First-principles data

orthorhombic strontium palladium germanide (Sr₂PdGe) (Amm2, No. 38) by PBEsol -> resistivity ρ at 300 K 60 μΩ·cm
cubic In₃BN₄ (P-43m, No. 215), at p = 3 GPa by HSE06 -> average volume per atom 12 Å³ per atom
MgHg3Se3Te (Pmm2) by r²SCAN -> crystal density 6.830 g/cm³, mean nearest-neighbor separation 2.668 Å, a-axis lattice constant 4.424 Å, unit cell dimension b 4.432 Å, length of lattice vector c 12.28 Å, mean distance between the mercury site and the 4 closest atoms 2.732 Å
tetragonal Mo-Ni-Ga compound MoNiGa (I4mm, No. 107), at the lattice parameters of TaNiGa by r²SCAN+rVV10 -> (ρλ)_ab 8.920 10⁻¹⁶ Ω m², ρ0 × λ (∥ c) 14.89 10⁻¹⁶ Ω m²
rhombohedral Ba-Ir-Ru compound BaIr₂Ru (R3m, No. 160), at the lattice parameters of BaIr₂Ni by HSE06 -> theoretical electronic band gap 0.0 eV
ZrTe (P4/nmm), -1.2% biaxial strain in the (001) plane by HSE06+D3(BJ) -> theoretical electronic band gap 0.0 eV
monoclinic Ca₆S₅Se (C2/m, No. 12), uniaxially strained by -1% along [100] by HISS -> theoretical electronic band gap 3.7 eV
trigonal Cd₃Hg₅S₆Se₂ (P3m1, No. 156) by Stillinger-Weber (force field) -> average volume per atom 26 Å³ per atom
orthorhombic Rh-Cu compound RhCu (Amm2, No. 38) by PBEsol -> average DOS within approximately ±0.2 eV of the Fermi level 1.356 states/eV per atom, isotropic shear modulus μ (Hill approximation) 72.27 GPa, Hill Young's modulus EH 195.6 GPa, ħω_p (directional average) 3.401 eV, direction-averaged resistivity scaling figure of merit (ρ0λ) 10.10 10⁻¹⁶ Ω m², Poisson's ratio (Voigt–Reuss–Hill average) 0.353
tetragonal SrRh₂B₂N (I4/mmm, No. 139) by LAK -> average DOS within approximately ±0.2 eV of the Fermi level 0.226 states/eV per atom
tetragonal Ba₅Sb₂OTe (P4/mmm, No. 123), at the lattice parameters of Ba₅Sb₂OSe by HSE06 -> mean nearest-neighbor separation 3.100 Å, mean distance between the tellurium site and the 2 closest atoms 3.283 Å
monoclinic yttrium silver lead sulfide (YAgPb₂S₄) (P2/m, No. 10) by PBEsol -> formation energy per atom -0.9 eV atom⁻¹
orthorhombic Sr-Mg-Au-Ag compound SrMg₂AuAg (Fmm2, No. 42) by r²SCAN+SOC -> average DOS within approximately ±0.4 eV of the Fermi level 0.471 states/eV per atom
SrBr2 (P42/mnm) by r²SCAN -> theoretical electronic band gap 5.1 eV
CaCuGa6 (P4/mmm) by MS1 -> average DOS within approximately ±0.2 eV of the Fermi level 0.198 states/eV per atom
monoclinic Bi₂GeTe₄ (C2/m, No. 12) by PBEsol -> average volume per atom 33 Å³ per atom; vs lab value: Bi2GeTe4 (R-3m): volume = 29.61 Å³/atom (diffraction)
Ti4NiAu (P4/mmm) by r²SCAN -> formation energy per atom -0.3 eV atom⁻¹
CoPt5 (P-62m) by SevenNet-0 (machine-learned potential) -> isotropic shear modulus μ (Hill approximation) 41.93 GPa, Hill Young's modulus EH 118.6 GPa, elastic modulus C11 287.8 GPa, elastic modulus C12 210.3 GPa, elastic modulus C13 188.7 GPa, elastic modulus C33 326.9 GPa
tetragonal RbNa₂SbO₄ (I-42m, No. 121), (001) biaxial strain, ε∥ = +3%, ε⊥ = 0 by PBEsol -> frequency of the lowest Γ-point optical mode (negative values denote imaginary frequencies) 85.27 cm^-1, direction-averaged optical dielectric constant 2.863, orientationally averaged refractive index in the long-wavelength limit 1.692, extraordinary minus ordinary refractive index 0.017
tetragonal ruthenium dioxide (P4₂/mnm, No. 136) by HSE06 -> average DOS within approximately ±0.4 eV of the Fermi level 0.233 states/eV per atom
In3Al3N2Sb4 (P3m1) by LDA -> average volume per atom 24 Å³ per atom
tetragonal barium indium oxide (BaIn₂O₂) (I4₁/amd, No. 141), at the lattice parameters of BaAu₂O₂ by HSE06 -> average DOS within approximately ±0.2 eV of the Fermi level 0.481 states/eV per atom
cubic Ca-Mg-La-Ga compound CaMgLaGa (F-43m, No. 216) by LAK -> average volume per atom 29 Å³ per atom
hexagonal niobium zinc aluminum nitride (Nb₄ZnAlN₂) (P-6m2, No. 187) by HSE06 -> average volume per atom 14 Å³ per atom